DFT results

According to r2SCAN, Li6Ba6In6NHOF36 (P1) has a volume of 14.5 A^3/atom.

At the r2SCAN level, U$_{3}$N$_{5}$ (P2$_{1}$/c) shows a volume of 14.4 A^3/atom.

At the r²SCAN+rVV10 level, PbCdO$_{2}$(OH)$_{2}$ (P2$_{1}$/c) shows a volume of 10.7 A^3/atom.

According to r²SCAN+rVV10, Ag$_{2}$Ge$_{2}$RuS$_{5}$ (R$\bar{3}$m) has a volume of 18.8 A^3/atom.

At the r2SCAN level, MgAl$_{2}$SiO$_{6}$ (C2) shows a volume of 9.7 A^3/atom.

At the r2SCAN level, ReSi$_{18}$(NH)$_{9}$(NH$_{2}$)N$_{20}$ (P1) shows a volume of 10.2 A^3/atom.

According to r2SCAN, nickel monoboride (P6$_{3}$/mmc) has a volume of 8.5 A^3/atom. Experimentally, NiB (Cmcm) has a volume of 8.02 Å³/atom (diffraction).

At the r2SCAN level, FeGa$_{4}$Al (I4/mcm) shows a volume of 15.8 A^3/atom.

At the r2SCAN level, IrIn$_{2}$ (Fm$\bar{3}$m) shows a volume of 21.4 A^3/atom.

At the r²SCAN+rVV10 level, Au2(O2)F6 (P-31m) shows a volume of 20.8 A^3/atom.

At the r2SCAN level, YAuRu$_{2}$O$_{6}$ (P4/nbm) shows a volume of 11.6 A^3/atom.

According to vdW-DF-cx, Be3Te8SeO16F12 (Pm) has a volume of 14.4 A^3/atom.